Calculations on rhombohedral K2RbBiF6 in R3 ((11-20) plane strained biaxially by +1%) with PBEsol yield a total energy per atom referenced to zero strain of 0.419 meV per atom and an average in-plane normal stress (+ tensile, − compressive) of 0.319 GPa.
Calculations on cubic ZrWV2 in Fm-3m with r2SCAN yield a ρ of 9.832 g/cc, an average nearest-neighbour interatomic distance of 2.745 Å, a cell length a of 6.338 Å and a mean distance between the vanadium site and the 8 closest atoms of 2.745 Å.
With HSE06, we obtain for SnZn3Se3Te in P3m1 an electron effective mass of 0.81 m₀.
With r2SCAN, we obtain for orthorhombic Al2B3N5 in Imm2 (at 3 GPa) a lowest Γ-point phonon frequency excluding acoustic modes (imaginary reported as negative) of 255.5 cm^-1, an average lattice thermal conductivity at room temperature of 104.2 W/(m K) and an average lattice thermal conductivity of the isotopically pure crystal at room temperature of 108.5 W/(m K).
Calculations on rhombohedral C5N4 in R3c (at 1 GPa) with r2SCAN+D3(BJ) yield a lowest Γ-point phonon frequency excluding acoustic modes (imaginary reported as negative) of 66.19 cm^-1.
Calculations on monoclinic KSbO2 in C2/c with DD-RSH-CAM yield a computed lowest direct band-gap energy E_dir of 4.085 eV.
As measured, In (I4/mmm) has a plasma energy of 10.9 eV (unrestricted Drude plus two-Lorentz fit). Calculations on tetragonal In in I4/mmm with optB86b-vdW yield a density of states N(E) averaged over approximately E_F ± 0.2 eV of 0.434 states/eV per atom, a mean Fermi speed of 15.29 10⁵ m/s, an unscreened plasma energy averaged over polarisation directions of 10.25 eV, a bare in-plane plasma frequency ω_p,ab of 10.29 eV, a Drude plasma frequency for light polarized along c of 10.17 eV and a direction-averaged ρλ of 7.426 10⁻¹⁶ Ω m².
Calculations on tetragonal ordered ZnS0.5Se0.5 in P-4m2 (at 3 GPa) with LDA yield a lowest Γ-point phonon frequency excluding acoustic modes (imaginary reported as negative) of 59.67 cm^-1.
Calculations on Mn2CoAl in F-43m with HSE06 (remark: doubtful: the run may have ended in a false, metastable or unconverged electronic or spin state) yield a largest single-site spin moment (m_max) of 3.819 μ_B.
Calculations on monoclinic K2YInO4 in P2/m with PBEsol yield a volume per atom of 15 Å³ per atom.
Calculations on trigonal TiSn2O6 in P-31m with PBEsol yield a volume per atom of 11 Å³ per atom.
With HSE06, we obtain for trigonal CsGeO6I in P312 a lowest Γ-point phonon frequency excluding acoustic modes (imaginary reported as negative) of 51.20 cm^-1.
With HSE06, we obtain for hexagonal TiRu2 in P-6m2 (remark: without LO-TO splitting) an ω_max(Γ) of 287 cm^-1.
With SCAN0, we obtain for ZrTiGe2O8 in Immm (at 5 GPa) a computed bandgap energy of 4.3 eV.
Calculations on TaZrCrRu in P4mm with PBEsol+DMFT yield a max. long-lived d moment (PM state) of 0.541 μ_B, a highest instantaneous on-site magnetic moment of the d electrons of 2.001 μ_B and a quasiparticle mass enhancement of 1.370.
With GAM, we obtain for tetragonal ScCuS2 in P-421m (remark: without LO-TO splitting) an ω_max(Γ) of 335 cm^-1.